1. NbTiO₄ (No. 29), biaxially strained by -2.4% in the (100) plane: GGA-PBE magnetic moment per atom 0.12 μB per atom
2. In₃YN₄ (No. 65): r2SCAN meta-GGA formation energy from the elements -0.44 eV/atom
3. CuCoTi₂ (No. 123): PET-OMat-S (machine-learned potential) (remark: without LO-TO splitting) highest optical phonon frequency at Γ 265 1/cm
4. MoGeSi (No. 107), +3% [110] uniaxial strain: GGA-PBE E(ε) − E(0) 13.85 meV per atom, applied uniaxial stress (σ > 0 for tension) 10.09 GPa
5. CSi₃ (No. 44): GGA-PBEsol crystal density 2.712 g/cm³, average nearest-neighbor distance 1.976 Å, a-axis length 3.353 Å, lattice constant b 11.48 Å, c-axis lattice parameter 6.123 Å, ⟨dNN⟩ (C site, 4-fold coordination) 1.922 Å
6. PbCuNi₂ (No. 156): PET-OMat-S (machine-learned potential) volume per atom 14.2 Å³/atom
7. NbRb₃O₈ (No. 121): GGA-PBE calculated min. direct gap 2.977 eV
8. AlB₃N₃Sb (No. 25): revPBE+D3(BJ) formation energy from the elements -0.06 eV/atom
9. AlGaInN₃ (No. 9), +2.4% biaxial strain parallel to (100), zero out-of-plane strain: HSE06@PBE calculated min. direct gap 2.491 eV
10. α-Ga₄GeO₈ (No. 12), external pressure of 6 GPa: PET-MAD-S 1.6 (machine-learned potential) volume per atom 10.4 Å³/atom; vs observed: Ga4GeO8 (C2/m) at ambient pressure: volume 10.84 Å³/atom (diffraction)
11. PdPt₃Si₄ (No. 6), biaxially strained by +2.25% in the (010) plane: DFT-LDA distance from platinum to the furthest atom in its first coordination sphere 2.931 Å, strain component in the direction normal to (010) -2.833 %
12. HfCa₄N₄ (No. 2), biaxially strained by +2% in the (100) plane: r2SCAN meta-GGA average electron effective mass 0.41 m0
13. GaScYN₃ (No. 156): PET-MAD-S 1.6 (machine-learned potential) incompressibility 188 GPa
14. Pb4SSe3 (I4/mmm): GGA-PBEsol formation energy from the elements -0.58 eV/atom
15. rock-salt MgSe (No. 225): GGA-PBE formation energy from the elements -1.31 eV/atom; vs observed: formation enthalpy -272 kJ/mol, or -1.41 eV/atom (NaCl type (B1), 298 K)
16. quaternary Heusler SnNiCoMn: GGA-PBE D(E) averaged from about 0.2 eV below to about 0.2 eV above EF 0.852 states/eV per atom, Fermi velocity averaged over the Fermi surface 3.207 10⁵ m/s, spin polarisation of the electronic states near the Fermi level -45.72 %, maximum spin magnetic moment on a single atom 3.366 μB
17. Ni₃Fe₂Mn (No. 123), +1% biaxial strain parallel to (001), zero out-of-plane strain: rSCAN D(E) averaged from about 0.2 eV below to about 0.2 eV above EF 0.544 states/eV per atom, spin polarisation of the electronic states near the Fermi level -44.54 %, maximum spin magnetic moment on a single atom 3.459 μB
18. Ba2SnTiO6 (Fm-3m), +2% biaxial strain in the (001) plane: vdW-DF-C09 frequency of the lowest Γ-point optical mode (negative values denote imaginary frequencies) 109.7 1/cm
19. SnGe8Si (Cm): GFN1-xTB (tight binding) (remark: without LO-TO splitting) highest optical phonon frequency at Γ 320 1/cm
20. Hf₂CN (No. 123), biaxially strained by -2.4% in the (001) plane: PET-MAD-S 1.6 (machine-learned potential) (remark: without LO-TO splitting) highest optical phonon frequency at Γ 571 1/cm
21. D019 SnNi₃: GGA-PBEsol calculated E_gap 0.00 eV; vs observed: band gap 0 eV (a metal, no gap)
22. Cu3CoSb2 (P4mm): GGA-PBE (remark: doubtful) crystal density 8.657 g/cm³, average nearest-neighbor distance 2.591 Å, a-axis length 3.856 Å, c-axis lattice parameter 6.361 Å, ⟨dNN⟩ (Co site, 9-fold coordination) 2.665 Å
23. NbNO (No. 109), [110] axis strained by +2%, remaining dimensions unchanged: PET-OMat-S (machine-learned potential) E(ε) − E(0) 5.024 meV per atom, applied uniaxial stress (σ > 0 for tension) 5.902 GPa
24. Sn₂TiS₆, two-dimensional structure: PW91 EA 5.81 eV
25. RbFeSe2O8 (P321): PBE+U maximum spin magnetic moment on a single atom 4.340 μB
26. cubic Ag₂O: PET-OMat-S (machine-learned potential) elastic stiffness coefficient c11 69.48 GPa, elastic stiffness coefficient c12 74.27 GPa, elastic stiffness coefficient c44 3.36 GPa
27. B₂CS (No. 160): DFT-LDA reciprocal of the direction-averaged inverse hole effective mass 0.414 m0
28. PbCr₂GeI₂, two-dimensional structure: GGA-PBE (remark: doubtful) D(E) averaged from about 0.2 eV below to about 0.2 eV above EF 0.408 states/eV per atom, spin polarisation of the electronic states near the Fermi level 67.61 %
29. NbTa₂HfC₄ (No. 25): GGA-PBEsol formation energy from the elements -0.77 eV/atom
30. ReMoS₄, two-dimensional structure: rSCAN WF 4.68 eV
31. gray antimony (Sb), biaxially strained by -2.4% in the (0001) plane: GGA-PBEsol volume per atom 29.2 Å³/atom; vs observed: unstrained Sb (R-3m): volume 30.14 Å³/atom (diffraction)
32. SnCu₂O₄ (No. 227): GGA-PBEsol crystal density 6.502 g/cm³, average nearest-neighbor distance 2.019 Å, a-axis length 8.586 Å, ⟨dNN⟩ (Cu site, 6-fold coordination) 2.069 Å